Computed values

Within optB88-vdW, Ag incorporated on the Mg sublattice in rhombohedral magnesium zinc oxide Mg2Zn3O5 [R-3m] (1 in every 8 substituted) is found to have a calculated widest gap near the Fermi level of 0.903 eV and a calculated gap between filled and empty levels of 0.000 eV. Measurements on Zn0.6Mg0.4O (alloy, wurtzite, P63mc) find an optical gap of 4.35 eV (film, 298 K, approximate, excitonic absorption edge, barrier layers, optical transmittance).
monoclinic GeSi3 [Cm] was studied in LDA, where its calculated widest gap near the Fermi level equals 0.360 eV and its calculated gap between filled and empty levels equals 0.360 eV.
Within PBEsol, the neutral S vacancy (site 3 of 3) in monoclinic Zn5S3Se2 [Cm] (supercell size: 30 atoms) is found to have a calculated widest gap near the Fermi level of 1.337 eV and a calculated gap between filled and empty levels of 1.337 eV.
orthorhombic HZO (HfZrO4) [Pmmn] was studied in HSE06, where its calculated widest gap near the Fermi level equals 5.831 eV and its calculated gap between filled and empty levels equals 5.831 eV.
The neutral Te vacancy (site 3 of 4) in trigonal tungsten molybdenum telluride WMoTe4 [P-3m1] (supercell size: 36 atoms) was studied in HSE06@PBE, where its calculated widest gap near the Fermi level equals 0.825 eV and its calculated gap between filled and empty levels equals 0.825 eV.
Within HSE06, neutral Ca on the Ba site in cubic barium calcium hydride Ba3CaH8 [Pm-3m] (supercell size: 48 atoms) is found to have a calculated widest gap near the Fermi level of 1.510 eV and a calculated gap between filled and empty levels of 1.510 eV.
Within PBEsol, GaAl2P3 [P1] is found to have a calculated widest gap near the Fermi level of 1.627 eV and a calculated gap between filled and empty levels of 1.627 eV.
Br incorporated on the Te sublattice in a sheet of Sb2Se2Te (biaxial ε∥ = +1.5%, doping level 1 in 7) was studied in HSEsol, where its calculated widest gap near the Fermi level equals 0.710 eV, its calculated gap between filled and empty levels equals 0.000 eV, its net spin moment of the cell equals 1 μB and its largest spin moment on one atom equals 0.030 μB.
2H-tungsten disulfide was studied in HSE06@PBE, where its calculated widest gap near the Fermi level equals 1.497 eV and its calculated gap between filled and empty levels equals 1.497 eV. Experiment gives it a band gap of 1.4 eV (layered van der Waals crystal, 300 K, ionic liquid-gated ambipolar transistor transfer curves).
Within PBE+D3(BJ), tetragonal copper gallium aluminum sulfide Cu2GaAlS4 [I-4] is found to have a calculated widest gap near the Fermi level of 1.076 eV and a calculated gap between filled and empty levels of 1.076 eV.
Within HSE06@PBE, neutral H at an interstitial site in tetragonal zinc sulfide (ZnS) [P42/mnm] (supercell size: 32 atoms) is found to have a calculated widest gap near the Fermi level of 1.567 eV, a calculated gap between filled and empty levels of 1.311 eV, a net spin moment of the cell of 1 μB and a largest spin moment on one atom of 0.209 μB. As measured, undoped ZnS (cubic, F-43m) has a band gap of 3.8 eV (single crystal).
Cd substituting for In in InGaO3 [R3c] (12.5% Cd) was studied in PBEsol, where its calculated widest gap near the Fermi level equals 1.520 eV and its calculated gap between filled and empty levels equals 0.000 eV. As measured, undoped InGaO3 (β-Ga2O3 type, C2/m) has a band gap of 3.3 eV (approximate).
Within PBE+D3(BJ), GeP [C2/m] is found to have a calculated widest gap near the Fermi level of 0.304 eV and a calculated gap between filled and empty levels of 0.304 eV. In experiments on it, the band gap is 0.9 eV.
An ultrathin sheet of titanium disulfide (TiS2) was studied in HSE06, where its calculated widest gap near the Fermi level equals 0.496 eV and its calculated gap between filled and empty levels equals 0.496 eV.
trigonal tungsten molybdenum sulfide WMoS4 [P-3m1] was studied in r2SCAN, where its calculated widest gap near the Fermi level equals 0.894 eV and its calculated gap between filled and empty levels equals 0.894 eV. Experimentally, WMoS4 (alloy, P63/mmc) has a band gap of 1.4 eV (photoluminescence at ambient conditions).
A neutral H interstitial in BiF5 [I4/m] (24-atom cell) was studied in revPBE+D3(BJ), where its calculated widest gap near the Fermi level equals 3.660 eV and its calculated gap between filled and empty levels equals 0.000 eV.
A neutral Ga vacancy in GaAlN2 [P3m1] (36-atom cell) was studied in PBE (remark: doubtful: the moment doesn't fit the electron count, so bands are partly filled on this k-mesh), where its calculated widest gap near the Fermi level equals 1.983 eV and its calculated gap between filled and empty levels equals 0.000 eV.
Within r2SCAN, the neutral Te vacancy (next to 1 Cd, 2 Mg and 1 Zn) in monoclinic magnesium cadmium zinc telluride Mg2CdZnTe4 [Cm] (supercell size: 32 atoms) is found to have a calculated widest gap near the Fermi level of 1.742 eV and a calculated gap between filled and empty levels of 1.742 eV.
Fe incorporated on the Zr sublattice in cubic barium zirconate (1 in every 8 substituted) was studied in r2SCAN+rVV10, where its calculated widest gap near the Fermi level equals 0.874 eV and its calculated gap between filled and empty levels equals 0.000 eV. As measured, undoped BaZrO3 (cubic perovskite, Pm-3m) has a band gap of 5.3 eV.
Within HSE06@PBE, trigonal lanthanum yttrium oxide (LaYO3) [P3m1] (remark: doubtful) is found to have a calculated widest gap near the Fermi level of 5.578 eV and a calculated gap between filled and empty levels of 5.578 eV.
Within r2SCANh, neutral Cu at an interstitial site in trigonal lead tin iodide Pb2SnI6 [P-3m1] (supercell size: 36 atoms) is found to have a calculated widest gap near the Fermi level of 2.173 eV and a calculated gap between filled and empty levels of 0.000 eV.
Sb substituting for Si in Ge3Si [R3m] (1 in 7) was studied in GFN1-xTB (tight binding), where its calculated widest gap near the Fermi level equals 0.307 eV and its calculated gap between filled and empty levels equals 0.000 eV.
orthorhombic beryllium zinc oxide Be3ZnO4 [Amm2] was studied in MS2, where its calculated widest gap near the Fermi level equals 3.675 eV and its calculated gap between filled and empty levels equals 3.675 eV.
Cu incorporated on the Ni sublattice in orthorhombic manganese nickel fluoride MnNiF4 [Cmmm] (1 in every 4 substituted) was studied in r2SCAN (remark: doubtful), where its calculated widest gap near the Fermi level equals 1.440 eV.
Within PBEsol, a neutral O interstitial in monoclinic magnesium zinc tungsten oxide MgZnW2O8 [P2] (supercell size: 24 atoms) is found to have a calculated widest gap near the Fermi level of 2.606 eV and a calculated gap between filled and empty levels of 2.606 eV.
Within HSE03, Sb incorporated on the Si sublattice in rhombohedral TiSiC2 [R3m] (1 in every 7 substituted) is found to have a calculated widest gap near the Fermi level of 1.744 eV and a calculated gap between filled and empty levels of 0.000 eV.
Within r2SCAN, a neutral C vacancy in Sn3SiC4 [P-43m] (32-atom cell) is found to have a calculated widest gap near the Fermi level of 1.170 eV and a calculated gap between filled and empty levels of 0.000 eV.
Within PBEsol, In substituting for Mg in MgZrN2 [R-3m] (1 in 7) is found to have a calculated widest gap near the Fermi level of 1.190 eV and a calculated gap between filled and empty levels of 0.000 eV.
zircon-type BTaO4 was studied in HSE06@PBE, where its calculated widest gap near the Fermi level equals 5.611 eV and its calculated gap between filled and empty levels equals 5.611 eV.
Within LDA, orthorhombic magnesium zinc oxide Mg7ZnO8 [Cmmm] is found to have a calculated widest gap near the Fermi level of 3.720 eV and a calculated gap between filled and empty levels of 3.720 eV.
In incorporated on the Ti sublattice in rhombohedral barium titanate (doped with 25% indium) was studied in HSE06, where its calculated widest gap near the Fermi level equals 4.146 eV and its calculated gap between filled and empty levels equals 0.000 eV. When undoped BaTiO3 (perovskite, P4mm) is measured, the band gap is 3.3 eV (approximate).
triclinic Sb4SeTe5 [P-1] was studied in PBE0, where its calculated widest gap near the Fermi level equals 0.964 eV and its calculated gap between filled and empty levels equals 0.964 eV.